Simulation summary

When WMo₆Cr (P4/mmm) is calculated with r2SCAN meta-GGA, the d_NN(Mo–Cr) is 2.70 angstrom, the d_NN(Mo–Mo) is 2.70 angstrom and the d_NN(W–Mo) is 2.72 angstrom. When Ba₂Zn₃Al₅ (Ibam) is calculated with r2SCAN meta-GGA, the bulk modulus B_0 is 54 GPa. When Zr2VMnGe2 (P-4m2) is calculated with r2SCAN meta-GGA, the bulk modulus B_0 is 125 GPa. We ran r2SCAN meta-GGA on In₂(TeO₃)₃ (Pnma) and found that its Pugh ratio (K/G) is 1.89, its P-wave velocity V_P is 4.17 km/s, its v_t is 2.32 km/s, its mean sound velocity v_m is 2.58 km/s, its θ_D is 314 K and its amorphous limit of the lattice thermal conductivity is 0.82 W/(m·K). When CaMg₅ (F4̄3m) is calculated with r2SCAN meta-GGA, the L* is 95, the colour parameter a* is -1, the color parameter b* is 2 and the colour coordinate C* (CIELAB) is 2. When CdS (R3m) is calculated with r²SCAN+rVV10, the m_h (∥ ab) is 1.1 m₀ and the hole effective mass along c is 1.4 m₀. When CdS (wurtzite, P63mc) is measured, the hole mass is 0.7 m_e (in the basal plane, heavy hole) and the hole mass is 0.81 m_e (along c, B valence band). We ran r2SCAN meta-GGA on ordered LaMg₀.₅Zn₁.₅ (P3̄m1) and found that its bandwidth of hyperbolic dispersion is 0.00 eV and its mean ε2 over 800–2500 nm (interband only, no Drude term) is 49. When RbZnAlAs2 (Cmme) is calculated with r²SCAN+rVV10, the ΔE_hull is 46 meV/atom, the cohesion energy is 3.01 eV per atom and the calculated density is 4.10 g cm⁻³. When Nb₂Sb₂S₇ (Imm2) is calculated with r²SCAN+rVV10, the electron effective mass m_n* (density of states) is 0.97 m₀, the CB effective density of states at 300 K is 2.4e+19 per cm³, the energy distance from the lowest conduction band to the next is 0.83 eV, the effective mass of holes is 3.3 m₀, the hole density-of-states effective mass is 6.1 m₀ and the N_v at 300 K is 3.8e+20 per cm³. We ran r2SCAN meta-GGA on La₂NiAl₇ (I4₁md) (remark: metallic, and in good metals electrons carry most of the heat) and found that its Pugh ratio (K/G) is 1.54, its P-wave velocity V_P is 5.92 km/s, its v_t is 3.49 km/s, its mean sound velocity v_m is 3.87 km/s, its θ_D is 423 K and its amorphous limit of the lattice thermal conductivity is 0.97 W/(m·K). When RaPb2S3 (Immm) is calculated with r²SCAN+rVV10, the electron band mass is 0.31 m₀. When TaMoIr₂ (P4/mmm) is calculated with r2SCAN meta-GGA, the unscreened Drude ħω_p is 7.45 eV, the energy of the lowest-lying plasmon is 13.95 eV, the solar-weighted absorptance of an optically thick sample is 37 %, the luminous transmittance T_lum for a 10 nm thin film is 16 %, the bandwidth of hyperbolic dispersion is 0.00 eV and the mean ε2 over 800–2500 nm (interband only, no Drude term) is 22. When huangite (CaAl₆(SO₄)₄(OH)₁₂) is calculated with r²SCAN+rVV10 shifted to the HSE06 gap, the direct absorption edge (α = 1 μm⁻¹) is 8.57 eV, the calculated absorption onset energy minus bandgap is 0.62 eV, the direct absorption edge (α = 10 μm⁻¹) is 9.59 eV, the optical absorption coefficient for vertical transitions at a wavelength of 589 nm is 0.00 per μm and the photovoltaic efficiency limit of a 0.5 μm film from direct optical transitions is 0.0 %. When KLi6WO6 (R-3m) is calculated with r²SCAN+U, the absolute value of the spin moment μ_S at the W site (SOC included) is 0.44 μB and the total spin mag. moment incl. SO coupling is 0.93 μB per formula unit. We ran r²SCAN+rVV10 on KMnSb (P4/nmm) and found that its average volume per atom is 28.9 Å3/atom. In experiments on it, the volume is 29.00 Å³/atom (diffraction). We ran r2SCAN meta-GGA on ThCo₂SiC (Cmcm) and found that its average volume per atom is 14.0 Å3/atom. When AgTe₅ (Cm) is calculated with r²SCAN+rVV10, the free-carrier plasma frequency is 2.12 eV, the r.m.s. Fermi speed is 3.95 ×10⁵ m/s, the bulk resistivity × electron mean free path is 46.5 ×10⁻¹⁶ Ω m², the minimum unscreened plasma frequency is 1.14 eV, the maximum plasma frequency is 2.98 eV and the electrical resistivity times electron mean free path (ρ·λ) for transport along the best axis is 24.8 ×10⁻¹⁶ Ω m². We ran r²SCAN+U shifted to the HSE06 gap on sodium uranate(V) (NaUO₃) (R3c) and found that its refractive index n (λ → ∞) is 2.00, its ε_∞ is 4.00, its refractive index at 589 nm is 2.05, its birefringence Δn at long wavelengths is 0.006, its Δn(589 nm) is 0.007 and its Abbe no. is 29. We ran r2SCAN meta-GGA on Au₅Ge₂Bi₂ (C2/m) and found that its absorption cross section per unit volume of a small sphere in water from 400 to 700 nm is 14 μm²/μm³ and its absorption cross section per unit volume of a small sphere in water from 700 to 1350 nm is 3.8 μm²/μm³. When Fr2YInI6 (Fm-3m) is calculated with HSE06 hybrid DFT, the calculated band gap E_g is 2.96 eV. We ran r2SCAN meta-GGA on ScRh₃B₄ (P6₃/m) and found that its DOS(E_F) is 0.12 per eV per atom. When KSbP₂Se₆ (P2₁) is calculated with r²SCAN+rVV10, the elastic stiffness C11 is 34.6 GPa, the elastic stiffness C12 is 13.8 GPa, the elastic stiffness C13 is 13.3 GPa, the elastic stiffness C22 is 21.7 GPa, the elastic stiffness C23 is 15.6 GPa and the elastic stiffness C33 is 28.7 GPa. We ran r2SCAN meta-GGA on Sc6BiAs2P3 (C2/m) and found that its imaginary part of the interband dielectric function at 3 eV is 14 and its imaginary part of the interband dielectric function at 5 eV is 8.3. We ran r²SCAN+U+rVV10 on AlMoBr₇ (Pc) and found that its Mo magnetic moment is 1.56 μB.